Simulation summary

Q: What does the study of doping limits (r2SCAN+rVV10, against HSE06's band edges) give for CsICl2 (R-3m)?
A: The n-type doping limit below the conduction-band bottom is 1.13 eV, the p-type doping limit above the valence-band top is 0.10 eV and the lower doping limit is 0.10 eV.

Task: estimate the DFT-r2SCAN result for Sc₃NiGa (#12).
Answer: largest atomic moment 0.17 μB, magnetisation 0.09 T, size of the spin polarisation at Fermi level 5 % and lead of parallel spins over the best other order 15 meV per magnetic atom

Q: What does r2SCAN+rVV10 give for RbLaSe₂ (#166)?
A: The calculated band gap is 2.58 eV.

Q: What does DFT-r2SCAN give for the (111) facet of LaMgSi (#129)?
A: The surface energy is 0.86 J/m².

Task: estimate the RPBE result for YZr₃N₅ (#8) (compare: mixture).
Answer: band gap in RPBE 1.04 eV

Q: What does DFT-r2SCAN give for TlZrF₅ (#14)?
A: The hole self-trapping energy is 1.38 eV and the depth of the self-trapped hole's level is 3.19 eV.

Measurements on Rh3Te2 (Cmcm) find a volume of 17.70 Å³/atom (diffraction).
Q: What does DFT-r2SCAN give for Rh₃Te₂ (#63)?
A: The volume is 18.0 Å³ per atom.

Experiment gives PbVO3Cl (Pnma) a band gap of 2.25 eV (powder, diffuse reflectance).
Task: estimate the DFT-HSE06 result for PbVO₃Cl (#12).
Answer: calculated least direct gap 2.78 eV

Q: What does r2SCAN+rVV10 give for LaNCl (#12)?
A: The density is 5.18 g/cm³ and the cohesive energy is 5.43 eV/atom.

Task: estimate the PET-MAD, harmonic (on a structure that the potential relaxed and DFT didn't) result for Ni₅Al₄As (#123).
Answer: lowest optical phonon at Γ (negative if imaginary) by a learned potential 51 cm⁻¹, highest phonon at Γ without the LO shift by a learned potential 371 cm⁻¹, lowest phonon among the waves that double the cell (negative if imaginary) by a learned potential 30 cm⁻¹, most imaginary phonon (negative, or 0 if there is none) by a learned potential 0 cm⁻¹, top of the phonon spectrum by a learned potential 371 cm⁻¹ and mean phonon frequency by a learned potential 203 cm⁻¹

Task: estimate the PBEsol result for Si: the Si(001) surface with 1 As, 1 Si and 2 H added, structure be96d9.
Answer: energy from the start -2.22 eV

Task: estimate the DFT-r2SCAN result for RhOF (#33).
Answer: energy of formation -1.16 eV per atom

Q: What does DFT-r2SCAN give for H in an interstitial position in Y₅Ni₂Sb (#140)?
A: The binding energy of one added H atom is 1.10 eV, the volume that one added H atom takes up is 1.0 Å³ and the change of the cell's net moment with one H atom added is 0.00 μB.

Task: estimate the DFT-r2SCAN result for PtGa₃ (#63).
Answer: energy of formation -0.45 eV per atom

Q: What does DFT-r2SCAN give for LaNiAl (P-62m)?
A: The net moment is 0.00 μB per atom.

Q: What does DFT-r2SCAN give for Lu₂Ni₂O₇ (#227)?
A: The net moment is 0.00 μB per atom.